Simulation summary

When HfSnW2O10 (#8) (lattice parameters set to HfVW2O10 values) is calculated with evGW@r2SCAN, the calculated energy gap is 2.3 eV.
We ran GFN1-xTB (tight binding) on Ga6AsP5 (#21) (+1.6% uniaxial strain parallel to [010]) and found that its strain energy per atom is 1.275 meV per atom and its uniaxial normal stress (compression negative) is 1.146 GPa.
We ran HSE06 on fluorite-type neptunium dihydride (biaxially strained by +0.8% in the (001) plane) (remark: not the ground state) and found that its net spin moment is 1.2 Bohr magnetons per atom.
When Ta2Nb3Ag (#65) is calculated with PBEsol, the mean atomic volume is 17 Å³/atom.
When ordered CdSe0.2Te0.8 (#82) is calculated with HSE06@PBE, the calculated energy gap is 1.4 eV. Experiment gives CdSe0.2Te0.8 (alloy, F-43m) a band gap of 1.43 eV (photoluminescence).
We ran PET-OMAD-S (machine-learned potential) on WNb2Mo4 (#160) and found that its E_form is 0.4 eV atom⁻¹.
When wurtzite MgTe (P63mc) is calculated with HSE06, the calculated energy gap is 3.3 eV. In the lab, it shows a band gap of 3.49 eV (β, wurtzite, direct).
When BTe (Fmm2) is calculated with r2SCAN+rVV10, the calculated minimum direct energy gap is 2.641 eV.
When Cu2Bi (#194) is calculated with vdW-DF-C09 (remark: doubtful: it includes the strain energy of another functional's geometry), the E_form is 0.4 eV atom⁻¹.
We ran HSE06 on stolzite (lead tungstate) and found that its calculated minimum direct energy gap is 4.415 eV. When it is measured, the band gap is 3.9 eV (scheelite).
We ran optB88-vdW on K2MgI4 (#65) and found that its directionally averaged hole effective mass (harmonic mean) is 0.890 m_0.
When Ba5Bi2OS (#123) is calculated with HSE06, the elastic tensor component C33 is 68.27 GPa, the elastic tensor component C44 is 19.32 GPa, the Poisson's ratio ν_H in the Hill approximation is 0.249, the polycrystalline P-wave velocity is 3.365 km/s, the S-wave velocity of the polycrystalline material is 1.946 km/s and the elastic-constant Debye temperature T_D is 192.5 K.
When xenon difluoride (#139) (+0.75% uniaxial strain parallel to [001]) is calculated with LDA, the calculated minimum direct energy gap is 2.193 eV.
When Nb3CrC2N2 (P3m1) is calculated with PBEsol, the E_form is -0.7 eV atom⁻¹.
We ran PET-MAD-S 1.6 (machine-learned potential) on CaTl2Po4 (#139) and found that its mean atomic volume is 37 Å³/atom.
When nitrogen (#4) (P = 1 GPa) is calculated with B1WC, the calculated minimum direct energy gap is 8.941 eV. Measurements on N2 (Pa-3) find an optical gap of 8.5 eV (film, 6 K, VUV absorption).
When cinnabar-type cadmium telluride (+1.5% [11-20]/[1-100] shear strain) is calculated with Stillinger-Weber (force field), the strain energy per atom is 0.184 meV per atom and the τ is 0.120 GPa.
When CeZnCd (#194) is calculated with SevenNet-l3i5 (machine-learned potential), the bulk elastic modulus is 56 GPa.
We ran HSEsol on ordered In0.8Al0.2P0.8Sb0.2 (#44) and found that its strong-absorption edge at α = 10 × 10⁴ cm⁻¹ is 2.454 eV, its optical reflectance for 589 nm light is 31.12 %, its optical constant n at 589 nm is 3.499, its extinction coefficient at 589 nm is 0.282, its optical constant n at 193 nm is 1.400 and its extinction coefficient at 193 nm is 2.570.
When Mn3ZnSeTe3 (#156) is calculated with r2SCAN, the net spin moment is 1.9 Bohr magnetons per atom.
We ran LDA on Mg8SeTe7 (Pmm2) (remark: doubtful: it includes the strain energy of another functional's geometry) and found that its E_form is -0.9 eV atom⁻¹.
When IrCo6Ti5 (#65) is calculated with PBEsol (remark: without LO-TO splitting), the highest Γ-point phonon frequency is 330 cm⁻¹.
We ran HSE06 on rhombohedral lanthanum gallate (P = 1.5 GPa) and found that its relative change in volume ΔV/V_0 is -0.802 %.
We ran PBEsol on MgH2 (Pnma) and found that its G_H is 33.30 GPa, its Young's modulus (Voigt–Reuss–Hill average) is 85.56 GPa, its Poisson's ratio ν_H in the Hill approximation is 0.285, its polycrystalline P-wave velocity is 7.836 km/s and its S-wave velocity of the polycrystalline material is 4.300 km/s.
We ran MACE-MPA-0 (machine-learned potential) on pyrochlore Y2V2O7 (P = 1.5 GPa) and found that its mean atomic volume is 12 Å³/atom.
We ran HSE06 on SnPtS3Te (P3m1) (+1.6% uniaxial strain along [11-20]) and found that its N(E) within ~0.2 eV of E_F is 0.149 states/eV per atom.
We ran LDA on ordered In0.2Al0.8P0.4As0.6 (#44) (remark: doubtful: it includes the strain energy of another functional's geometry) and found that its E_form is -0.5 eV atom⁻¹.
When MgZr4N5 (#71) (biaxially strained by -1.5% in the (001) plane) is calculated with BEEF-vdW, the N(E) within ~0.2 eV of E_F is 0.251 states/eV per atom, the strain energy per atom is 8.522 meV per atom and the average in-plane stress (σ_xx + σ_yy)/2 (tensile > 0) is -7.571 GPa.
We ran HISS on ordered Hf0.5Zr0.5CoPtZn (#115) and found that its calculated energy gap is 0.0 eV.
When W2N (P-31m) is calculated with PBEsol, the elastic tensor component C33 is 465.2 GPa, the elastic tensor component C44 is 194.5 GPa, the Poisson's ratio ν_H in the Hill approximation is 0.328, the polycrystalline P-wave velocity is 5.591 km/s, the S-wave velocity of the polycrystalline material is 2.831 km/s and the elastic-constant Debye temperature T_D is 411.6 K.
When KNaBeGeCl6 (R3) (+1% biaxial strain in the (0001) plane) is calculated with PBEsol, the mean atomic volume is 27 Å³/atom.
When C7H4Br2O (#4) (lattice parameters set to C7H4Cl2O values) is calculated with LDA, the calculated minimum direct energy gap is 2.386 eV.